Crystal & Symmetry & Case & measured & Functional & Result \\
\hline
ZrPtGe & F-43m & -1% uniaxial strain along [110] & - & PBEsol & compression modulus 161 GPa \\
MoSi2-type Ti2Pd & - & (001) biaxial strain, ε∥ = +1.5%, ε⊥ = 0 & - & PBEsol & electron-phonon resistivity at 300 K 16.5 uOhm cm \\
B2 LaAg & - & - & volume 26.58 Å³/atom (diffraction) & rSCAN & mean atomic volume 27.7 Å³/atom \\
Na1 S2 Y1 & #166 & - & - & PET-OMAD-S (machine-learned potential) & isotropic shear modulus μ (Hill approximation) 32.26 GPa; VRH-averaged elastic modulus E 78.84 GPa; polycrystalline Poisson's ratio ν (Hill average) 0.222; longitudinal sound velocity vl (polycrystalline) 5.223 km/s; S-wave velocity of the polycrystalline material 3.123 km/s; Debye temperature from elastic constants 366.7 K \\
Ga2 N1 P1 & #156 & - & - & PET-OMAD-S (machine-learned potential) & isotropic shear modulus μ (Hill approximation) 55.77 GPa; VRH-averaged elastic modulus E 142.8 GPa; C11 176.3 GPa; C12 68.07 GPa; C13 62.60 GPa; C33 245.0 GPa \\
RuRhAgAl & F-43m & - & - & LDA & calculated band gap Eg 0.00 eV \\
C1 Ta1 W1 & #156 & - & - & PBEsol & electron-phonon resistivity at 300 K 10.7 uOhm cm \\
Na5Mg & P-62m & - & - & r2SCAN & mean atomic volume 33.4 Å³/atom \\